| Crystal | Space group | Case | Theory | Remark | Result | expt. |
|---|---|---|---|---|---|---|
| C2 Na2 Pd1 | P-3m1 | - | optB88-vdW | - | mean electron effective mass 0.22 electron masses | - |
| Cu1 Mn1 Sb1 | I-4m2 | under uniaxial strain of +3% in the [110] direction | PBEsol | - | lattice constant a 4.278 Å; lattice constant c 5.882 Å; density 7.418 g/cm³; mean distance to the nearest neighbour 2.596 Å; shortest distance from Cu to its first shell of neighbours 2.596 Å; longest distance from Cu to its first shell of neighbours 2.596 Å | - |
| Mn1 O6 Ti2 Zr1 | R3 | - | PBEsol | doubtful | formation energy -2.73 eV per atom | - |
| Al1 In1 O3 | R3c | under uniaxial strain of -4.5% in the [11-20] direction | MACE-MPA-0 (machine-learned potential) | without LO-TO splitting | highest zone-center phonon frequency 679 cm⁻¹ | - |
| Pb1 Pd1 S2 | Imma | - | PBEsol | - | volume 21.4 Å³ per atom | - |
| Nb1 Re1 S8 W2 | Pmm2 | - | PBEsol | - | mean electron effective mass 0.67 electron masses | - |
| HfTiSi2 | Pmc21 | - | r2SCAN | - | density of states within about 0.2 eV of the Fermi level 0.249 states/eV per atom | - |
| Cu2 La1 Si2 | I4/mmm | under uniaxial strain of +4.5% in the [110] direction | r2SCAN | - | mean transverse strain -1.204 % | - |
| F5 K1 Ni1 Pd1 | Imma | - | r2SCAN | - | largest spin moment on one atom 1.740 μB | - |
| Fe2 Ni4 Pd1 Pt1 | Pmm2 | - | PBEsol | - | density 11.33 g/cm³; mean distance to the nearest neighbour 2.503 Å; lattice constant a 3.610 Å; lattice constant b 3.638 Å; lattice constant c 7.231 Å; mean distance from the Pd site to its 12 nearest neighbours 2.595 Å | - |
| Ag1 N1 O3 | R3m | - | SevenNet-l3i5 (machine-learned potential) | - | formation energy -0.25 eV per atom | Ag1 N1 O3 (Pbca): formation enthalpy -123.1 kJ/mol, or -0.2552 eV/atom (298 K) |
| Cd1 F3 Rb1 | Pm-3m | - | WC | - | mean electron effective mass 0.42 electron masses | - |
| ordered MgS<sub>0.5</sub>Se<sub>0.5</sub> | P-4m2 | under uniaxial strain of -0.8% in the [001] direction | PBE | - | calculated band gap 2.87 eV | - |
| Fe1 O5 Ti1 V1 | Cm | - | PET-OMat-S (machine-learned potential) | without LO-TO splitting | highest zone-center phonon frequency 725 cm⁻¹ | - |
| wurtzite Si<sub>0.5</sub>Ge<sub>0.5</sub> | P6<sub>3</sub>mc | - | SCAN | - | calculated smallest direct gap 0.686 eV | - |
| Cu1 K1 S3 Th1 | Cmcm | - | HSE06 | - | calculated smallest direct gap 3.037 eV | optical gap 2.95 eV (at an unstated temperature, by optical spectroscopy) |
| ordered SnS<sub>1.25</sub>Se<sub>0.75</sub> | Cm | under uniaxial strain of +1.6% in the [100] direction | MACE-MPA-0 (machine-learned potential) | - | volume 25.6 Å³ per atom | - |
| Hg1 Te3 Zn2 | I-4m2 | - | PBEsol | - | hole mass (harmonic mean over directions) 0.086 m_e | - |
| HfMn6Sn6 | P6/mmm | - | r2SCAN | doubtful: the average over energy may be far from the value at the Fermi level itself, and can even change the other way | density of states within about 0.4 eV of the Fermi level 0.488 states/eV per atom; spin polarisation near the Fermi level -0.39 % | - |
| Al1 Ga1 N1 Sb1 | Pmm2 | - | PBEsol | - | density of states within about 0.2 eV of the Fermi level 0.309 states/eV per atom; mean Fermi velocity 7.316 10⁵ m/s | - |
| Ge2 Hf1 Si2 V2 Zr1 | Pmm2 | under uniaxial strain of -2.25% in the [001] direction | PBEsol | - | longest distance from Zr to its first shell of neighbours 2.925 Å; mean transverse strain 0.795 % | - |
| SnSi2O6 | C222 | at 2.5 GPa | LDA | - | volume 15.4 Å³ per atom | - |
| rhombohedral Cr<sub>2</sub>S<sub>3</sub> | R-3 | - | PBEsol | not the ground state | largest spin moment on one atom 2.970 μB | ordered moment 1.36 μB (β, for Cr, 4.2 K, Cr II site) |
| Be1 Cd3 O4 | I-42m | - | PET-OMat-S (machine-learned potential) | - | lowest optical phonon at the zone centre (negative if imaginary) 80.47 cm⁻¹ | - |